Computed values

Compound	Space group	Case	Theory	Remark	Result	expt.
tetragonal C3 Nb1 Ta2	#139	(001) face, 13.5 Å thick film	GGA-PBE	-	avg. NN distance rNN 2.184 Å; height difference between the highest and lowest nuclei in the film 11.34 Å; shortest nearest-neighbor distance 2.079 Å	-
Ti	P6/mmm	(10-10) surface, 5.1 Å film	r²SCAN	-	density of states within about 0.2 eV of the Fermi energy 1.668 states/eV per atom	-
hexagonal C3 Ga3 Sc1	#194	Ga_{Sc}[0] center, 56 atoms per supercell, pure elements as reference	GGA-PBE	-	ΔEf 4.33 eV	-
CuAu-I GaAlAs2	-	-	GGA-PBE	-	cell parameter a 4.061 Å; c 5.736 Å; mass density 4.328 g/cm^3; avg. NN distance rNN 2.483 Å; mean As–neighbor distance (4 nearest neighbors) 2.486 Å	-
tetragonal K1 Li2 P1 S4	#121	(100) face, 16.3 Å thick film	GLLB-SC	-	calculated smallest valence-to-conduction band gap at the same k-point 4.395 eV	-
hexagonal graphite (C)	-	V_{C}[0] center (site 1 of 2), 36 atoms per supercell, pure elements as reference	MACE-MPA-0 (machine-learned potential)	doubtful: it includes the strain energy of another functional's geometry	ΔEf 7.11 eV	-
rhombohedral Cd2 S1 Se1	#166	(11-20) face, 7.9 Å thick film	GGA-PBE	-	electron affinity (EA) 4.93 eV	-
monoclinic Ge1 O8 Si3	#5	-	MACE-MPA-0 (machine-learned potential)	-	arithmetic mean of the Voigt and Reuss shear moduli 33.62 GPa; VRH Young's modulus 59.71 GPa; E_mix (ref. SiO2 and GeO2, both P41212) 3.986 meV atom⁻¹	-
rhombohedral La1 O6 Sc2 Y1	#146	-	SevenNet-0 (machine-learned potential)	-	mean atomic volume 14.9 Å³/atom	-
monoclinic Mo1 Si4 W1	#12	(100) face, 7.9 Å thick film	GGA-PBE	-	electron work function 4.48 eV	-
Hf3 S2 Se2 Te2	-	As_{Te} center in a sheet, 1 out of 6	MACE-MPA-0 (machine-learned potential)	-	energy of substitution 0.97 eV	-
rhombohedral N2 Si1 Zn1	#160	(11-20) face, 9.2 Å thick film	optB88-vdW	doubtful: it includes the strain energy of another functional's geometry	γ_surf 1.42 J m⁻²	-
tetragonal Cd4 Mg1 Te8 Zn3	#119	-	GGA-PBEsol	-	effective mass of electrons 0.08 m0	-
W2MoS6	Cm	sheet, 2 layers	GGA-PBE	doubtful	electron affinity (EA) 4.05 eV	-
Ti3Co3GeSi2	P31m	-	r²SCAN	-	density of states within about 0.4 eV of the Fermi energy 0.655 states/eV per atom	-
delafossite AgRhO2	#166	-	GGA-PBE	-	cell parameter a 3.107 Å; c 18.84 Å; mass density 7.678 g/cm^3; avg. NN distance rNN 2.076 Å; shortest nearest-neighbor distance 2.057 Å	a = 3.069, c = 18.591 Å (powder X-ray diffraction)